Crystal & Symmetry & Case & Functional & Remark & Result & measured \\
\hline
Ni3PSn2Cl & #160 & +2% uniaxial strain parallel to [11-20] & vdW-DF-C09 & - & density of states within about 0.2 eV of the Fermi energy 0.503 states/eV per atom & - \\
CaZnTe2 & R-3m & - & PET-OMat-S (machine-learned potential) & - & elastic stiffness c11 53.53 GPa; elastic stiffness c12 49.37 GPa; elastic stiffness c13 29.40 GPa; elastic stiffness c33 74.82 GPa; elastic stiffness c44 8.45 GPa & - \\
Na2CoNiF6 & #5 & - & PBE+U & - & maximum local spin moment 2.810 Bohr magnetons & - \\
YLuAl2O6 & I-42m & - & PBE & - & direction-averaged hole mass m_h (harmonic mean) 1.068 m_0 & - \\
ZrTiN2 & #59 & - & PBE & - & a-axis length 3.082 angstrom; unit cell dimension b 5.321 angstrom; cell parameter along the c axis 5.305 angstrom; crystal density 6.379 g/cm^3; average nearest-neighbour interatomic distance 2.184 angstrom & - \\
LiCdH2 & P4/mmm & - & vdW-DF & - & calculated E_gap 0.0 eV & - \\
Zn2HgS2Te & #156 & - & Stillinger-Weber (force field) & - & Voigt–Reuss–Hill shear modulus 25.02 GPa; VRH Young's modulus 68.87 GPa; elastic stiffness c11 141.8 GPa; elastic stiffness c12 79.06 GPa; elastic stiffness c13 73.04 GPa; elastic stiffness c33 109.5 GPa & - \\
TiRh2CuAl8 & Cmmm & -1.5% uniaxial strain along [001] & PBE & - & cell volume per atom 18 A^3/atom & - \\
NbCrN2 & #187 & - & MACE-MPA-0 (machine-learned potential) & - & Voigt–Reuss–Hill shear modulus 133.0 GPa; VRH Young's modulus 343.4 GPa; elastic stiffness c11 442.5 GPa; elastic stiffness c12 138.7 GPa; elastic stiffness c13 169.4 GPa; elastic stiffness c33 682.3 GPa & - \\
ReTe2 & P-3m1 & - & LDA & - & formation enthalpy 0.3 eV per atom & - \\
Ti4HfCN4 & R3m & - & LDA & - & a-axis length 3.016 angstrom; cell parameter along the c axis 36.80 angstrom; crystal density 7.527 g/cm^3; average nearest-neighbour interatomic distance 2.120 angstrom; min. C–1NN distance 2.111 angstrom; maximum first-shell C–neighbour separation r_max 2.115 angstrom & - \\
Cd5HgS2Se4 & #156 & - & PBE & doubtful: it includes the strain energy of another functional's geometry & formation enthalpy -0.5 eV per atom & - \\
Rb5Hg3 & #156 & using the Rb5Ag3 cell parameters & RPBE & - & calculated E_gap 0.0 eV & - \\
Al2Nb & P6/mmm & - & SevenNet-l3i5 (machine-learned potential) & - & formation enthalpy -0.3 eV per atom & - \\
Cs2LiLuCl6 & #166 & - & rSCAN & - & direction-averaged hole mass m_h (harmonic mean) 1.739 m_0 & - \\
Pb2AlNbO6 & #123 & +3% uniaxial strain parallel to [110] & HSE06@PBE & - & calculated smallest direct gap 2.369 eV & - \\
LiPtAl2 & #225 & - & LDA & - & cell volume per atom 14 A^3/atom & volume = 13.44 Å³/atom (diffraction) \\
Sn2Si4C3Ge3 & Cm & +2.4% biaxial strain in the (010) plane & r2SCAN & - & maximum first-shell C–neighbour separation r_max 2.356 angstrom; strain perpendicular to the (010) plane -1.260 % & - \\
ZrReS4 & P-6m2 & at 2 GPa & rev-vdW-DF2 & - & a-axis length 3.372 angstrom; cell parameter along the c axis 11.64 angstrom; crystal density 5.877 g/cm^3; average nearest-neighbour interatomic distance 2.477 angstrom; average distance from the Zr site to its 6 nearest neighbors 2.535 angstrom & - \\
PbSnBi2 & P3m1 & - & PW91 & - & density of states within about 0.2 eV of the Fermi energy 0.290 states/eV per atom & - \\
CuHgO2 & P3m1 & - & SevenNet-l3i5 (machine-learned potential) & doubtful: it relaxed to a cell whose proportions differ from the given one's by over 8% & formation enthalpy -0.3 eV per atom & - \\
B2NP & #187 & - & r2SCAN+rVV10 & - & minimum optical phonon frequency ω_min at the Γ point (imaginary modes negative) -202.7 cm^-1 & - \\
Sc6InN7 & R-3m & +2.25% uniaxial strain along [11-20], other dimensions held & PBE & doubtful: the gap is so narrow that the bands may be inverted & direction-averaged hole mass m_h (harmonic mean) 0.403 m_0 & - \\
Ti3S2Se2Te2 & #12 & - & LDA & - & calculated E_gap 0.0 eV & - \\
NiZnTe2 & #160 & - & PBE & doubtful: it includes the strain energy of another functional's geometry & formation enthalpy -0.2 eV per atom & - \\
ZrTi3O8 & Cmmm & -0.8% biaxial strain in the (010) plane & GFN1-xTB (tight binding) & - & direction-averaged hole mass m_h (harmonic mean) 0.877 m_0; E(ε) − E(0) 1.588 meV atom⁻¹; avg. in-plane stress (+ = tension) -3.312 GPa & - \\
Cs2Ge2Br3I3 & #8 & -3.6% (001) biaxial strain & PBEsol & - & a-axis length 7.839 angstrom; unit cell dimension b 7.792 angstrom; cell parameter along the c axis 11.55 angstrom; crystal density 4.856 g/cm^3; average nearest-neighbour interatomic distance 2.910 angstrom; maximum first-shell I–neighbour separation r_max 2.791 angstrom & - \\
GaAl3O6 & R3 & +3% uniaxial strain along [0001] & PET-MAD-S 1.6 (machine-learned potential) & - & E(ε) − E(0) 9.637 meV atom⁻¹; tension-positive uniaxial stress 11.59 GPa & - \\
Mo4AlSe8 & F-43m & started as Imm2 & PBEsol & doubtful: the cell's symmetry or starting geometry may have kept it from a lower structure & density of states within about 0.4 eV of the Fermi energy 0.378 states/eV per atom; spin polarization around the Fermi energy -23.27 %; maximum local spin moment 0.238 Bohr magnetons & - \\
CrMn2GaN & #123 & P4/mmm ordering, 67% unlike pairs & LDA & - & crystal density 7.988 g/cm^3; average nearest-neighbour interatomic distance 2.005 angstrom & - \\
InAlSb2 & #216 & - & PBEsol & - & effective mass of electrons 0.04 m_0 & - \\
RuAl2 & #139 & +1% uniaxial strain parallel to [100] & SCAN & - & minimum optical phonon frequency ω_min at the Γ point (imaginary modes negative) 254.4 cm^-1 & - \\